Calculated properties

| compound | symmetry | experiment | theory | atomic volume [Å3/atom] |
|---|---|---|---|---|
| AlB2-type B2U | - | volume = 11.28 Å³/atom (diffraction) | r²SCAN | 11.1 |
| orthorhombic Ag2Al3NiScZr2 | Amm2 | - | r²SCAN | 17.8 |
| Ba2Pd2Zn | C2/c | - | r²SCAN | 26.4 |
| monoclinic Fe3O4 | P21 | Fe3O4 (Fd-3m): volume = 10.51 Å³/atom (14 K, diffraction) | r²SCAN+U | 10.8 |
| monoclinic KSe4SrTa | P21/m | - | r²SCAN+rVV10 | 31.1 |
| tetragonal Ge3NbTi4 | I4/mcm | - | r²SCAN | 16.1 |
| orthorhombic F7RbVZr | Cmcm | - | r²SCAN+U | 15.2 |
| rhombohedral Cu8In3Sc | R3m | - | r²SCAN | 14.5 |